DFT results

Q: What does PET-OMat-S (machine-learned potential) give for AlIrCu (Pmmm)?
A: The bulk elastic modulus is 147 GPa.

Q: What does Stillinger-Weber (force field) give for CdHgSTe (P3m1)?
A: The average volume per atom is 29 Å³ per atom.

Task: estimate the revPBE result for AlGa4InN6 (P3m1) (-3% uniaxial strain along [0001]).
Answer: calculated E_gap 1.4 eV

Q: What does optB88-vdW give for MoWO5 (I4mm)?
A: The N(E) within ~0.2 eV of E_F is 0.420 states/eV per atom.

Task: estimate the revTPSS result for InCu7O4 (C2/m) (remark: doubtful: it includes the strain energy of another functional's geometry).
Answer: E_f -0.2 eV per atom

Task: estimate the DFT-LDA result for GaBiAu2O4 (P-3m1).
Answer: E_f -1.0 eV per atom

Task: estimate the GFN1-xTB (tight binding) result for AlGa2As3 (Imm2) (+2% biaxial strain in the (001) plane, other dimensions held).
Answer: lowest Γ-point phonon frequency excluding acoustic modes (imaginary reported as negative) 64.54 1/cm

Task: estimate the GGA-PBEsol result for InGaAl2N4 (P-42m) (remark: without LO-TO splitting).
Answer: top zone-centre optical mode 667 1/cm

Q: What does rev-vdW-DF2 give for rock-salt GeS (Fm-3m)?
A: The average volume per atom is 20 Å³ per atom.
Experimentally, GeS (Pnma) has a volume of 20.48 Å³/atom (diffraction).

Q: What does GGA-PBE give for NiFeB2 (Amm2) (+2.4% biaxial strain in the (001) plane)?
A: The largest Fe–ligand distance in the first coordination shell is 2.203 Å and the lattice strain perpendicular to the (001) planes is -1.649 %.

Task: estimate the rVV10 result for TaMnSe2Te2 (P-6m2) (remark: not the ground state).
Answer: magnetic moment per atom 0.5 Bohr magnetons per atom

Q: What does rev-vdW-DF2 give for Si3C2Ge (P3m1)?
A: The cell length a is 3.032 Å, the lattice constant c is 20.97 Å, the ρ_calc is 3.599 g/cm3, the average nearest-neighbor distance is 1.982 Å, the smallest first-neighbour distance of germanium is 2.504 Å and the largest Ge–ligand distance in the first coordination shell is 2.543 Å.

Task: estimate the GGA-PBEsol result for Zn2SrSb2 (P-3m1) (at 4 GPa) (remark: doubtful).
Answer: N(E) within ~0.2 eV of E_F 0.047 states/eV per atom

Q: What does GGA-PBE give for PtPd2NiSi4 (Pm) (-1.5% biaxial strain in the (001) plane)?
A: The largest Ni–ligand distance in the first coordination shell is 2.469 Å and the lattice strain perpendicular to the (001) planes is 1.672 %.

Q: What does r2SCAN meta-GGA give for InCu4Ge (P-6m2)?
A: The calculated E_gap is 0.0 eV.

Q: What does rev-vdW-DF2 give for PtTe2 (P-3m1)?
A: The average volume per atom is 25 Å³ per atom.
Experiment gives it a volume of 24.43 Å³/atom (diffraction).

Q: What does PBE+D3(BJ) give for ordered W0.75Mo0.25S2 (P-6m2) (-1.5% biaxial strain in the (0001) plane)?
A: The energy relative to the unstrained structure is 7.784 meV atom⁻¹ and the mean in-plane normal stress in the tension-positive convention is -4.742 GPa.

Task: estimate the GGA-PBE result for SbSe (P63/mmc) (remark: doubtful).
Answer: N(E) within ~0.2 eV of E_F 0.481 states/eV per atom and average electron speed at the Fermi level 7.603 10⁵ m/s

Task: estimate the GGA-PBE result for BiPb2PS6 (C2/m) (remark: doubtful: the average over energy may be far from the value at the Fermi level itself, and can even change the other way).
Answer: N(E) within ~0.2 eV of E_F 0.238 states/eV per atom

Q: What does PET-OMat-S (machine-learned potential) give for ordered Ga0.75Al0.25N (P3m1) (+0.5% biaxial strain in the (0001) plane)?
A: The energy relative to the unstrained structure is 0.735 meV atom⁻¹ and the mean in-plane normal stress in the tension-positive convention is 2.042 GPa.

Q: What does optB88-vdW give for LaPt5 (P6/mmm) (remark: doubtful)?
A: The N(E) within ~0.2 eV of E_F is 0.756 states/eV per atom.

Q: What does revTPSS give for ordered NbS1.5Se0.5 (P3m1) (remark: doubtful: it includes the strain energy of another functional's geometry)?
A: The E_f is -1.0 eV per atom.

Task: estimate the PBE+U result for Fe12GdB6 (R-3m).
Answer: magnetic moment per atom 0.6 Bohr magnetons per atom

Q: What does r2SCAN meta-GGA give for NbWSSe3 (P3m1) (remark: doubtful: it includes the strain energy of another functional's geometry)?
A: The E_f is -0.8 eV per atom.